[DFT-PBEsol] Zn2LuSrSi2 (No. 164): intrinsic resistivity at 300 K = 42 μΩ cm
[evGW@r2SCAN] Cd3BeTe4 (No. 121): calculated E_g (direct) = 2.341 eV
[DFT-PBEsol] MnCu2SiSe2Te2 (No. 42): formation energy per atom = -0.1 eV per atom
[WC] V5Pd (Cmmm), at 1.5 GPa: D(E) averaged from about 0.2 eV below to about 0.2 eV above E_F = 0.913 states/eV per atom
[DFT (r2SCAN)] AlBN2 (No. 115): a-axis length = 2.797 Å, length of lattice vector c = 8.200 Å, density = 3.406 g/cm^3, mean NN distance = 1.713 Å, minimum distance from N to its nearest neighbors = 1.643 Å, largest N–ligand distance in the first coordination shell = 1.836 Å
[DFT-PBEsol] NbNa2RbO4 (No. 121): formation energy per atom = -2.2 eV per atom
[SevenNet-l3i5 (machine-learned potential)] PtIrSm (No. 74): lowest zone-center optical phonon frequency (negative if imaginary) = 42.54 cm^-1
[DFT-PBEsol] RuNi (No. 123), same cell size and shape as NiPt: D(E) averaged from about 0.2 eV below to about 0.2 eV above E_F = 1.449 states/eV per atom, average band velocity magnitude at E_F = 3.626 10⁵ m/s, largest on-site spin moment = 0.000 μB
[MACE-MPA-0 (machine-learned potential)] zinc-blende HgSe (No. 216): V/N = 31 A^3/atom; vs expt.: volume 28.15 Å³/atom (diffraction)
[r2SCANh] CdO (No. 160): calculated energy gap = 0.8 eV; vs expt.: CdO (Fm-3m): optical gap 2.29 eV (polycrystal, direct, Burstein-shifted, electron concentration 0.9 to 1.6e20 cm-3, photocurrent quantum yield spectra)
[N12] ZnCo2Sc3 (No. 123): D(E) averaged from about 0.4 eV below to about 0.4 eV above E_F = 0.652 states/eV per atom, near-E_F spin polarization = 3.91 %, largest on-site spin moment = 0.230 μB
[r2SCAN+rVV10] PbO (Pnma), at 1 GPa: V/N = 18 A^3/atom; vs expt.: PbO (P4/nmm) at ambient pressure: volume 19.67 Å³/atom (182 K, diffraction)
[r2SCAN+rVV10] CrAu5 (P2/m) (remark: not the ground state): D(E) averaged from about 0.2 eV below to about 0.2 eV above E_F = 0.325 states/eV per atom, near-E_F spin polarization = 2.33 %, largest on-site spin moment = 3.964 μB
[rSCAN] NaH2N (No. 113), (001) biaxial strain, ε = -0.5%: calculated energy gap = 3.1 eV
[PET-MAD-S 1.6 (machine-learned potential)] RuW2Ta3 (No. 156): lowest zone-center optical phonon frequency (negative if imaginary) = 113.5 cm^-1
[DFT (r2SCAN)] Cu2ScMg (No. 123): V/N = 16 A^3/atom
[TM] SnScTe (No. 129), (001) biaxial strain, ε = -1%: V/N = 24 A^3/atom
[HISS+SOC] ZnInTlMgF6 (No. 216): shear sound speed (polycrystalline) = 2.359 km s⁻¹, elastic Debye temperature θ_D = 326.9 K
[DFT-PBEsol] CdSc2SeTe3 (P1): shear sound speed (polycrystalline) = 1.200 km s⁻¹, elastic Debye temperature θ_D = 124.7 K
[DFT-PBEsol] Cu2LiBa (No. 160): lowest zone-center optical phonon frequency (negative if imaginary) = 49.41 cm^-1, phonon-limited in-plane resistivity ρ_ab at 300 K = 52.12 μΩ cm, ρ_ph(300 K) along c = 111.4 μΩ cm, e-ph coupling constant = 0.683, electron mean free path at 300 K = 2.930 nm
[DFT (r2SCAN)] ZrPtGe (F-43m), -1.5% biaxial strain in the (001) plane: density = 10.28 g/cm^3, mean NN distance = 2.661 Å, minimum distance from Pt to its nearest neighbors = 2.661 Å, largest Pt–ligand distance in the first coordination shell = 2.661 Å, out-of-plane strain ε_⊥ for the (001) orientation = 1.718 %
[HSE06+D3(BJ)] Sn3Ti2S7Se3 (No. 156): calculated E_g (direct) = 0.916 eV, hole effective mass m_h* harmonically averaged over directions = 0.236 m_0
[DFT-PBEsol] hcp Cu (P63/mmc): intrinsic resistivity at 300 K = 2 μΩ cm; vs expt.: Cu (fcc, Fm-3m): resistivity 1.7 μΩ cm (bulk)
[PET-OMat-S (machine-learned potential)] PdFe (No. 141), (001) biaxial strain, ε = +1%: energy relative to the unstrained structure = 1.470 meV per atom, half-trace of the in-plane stress tensor (compression negative) = 1.641 GPa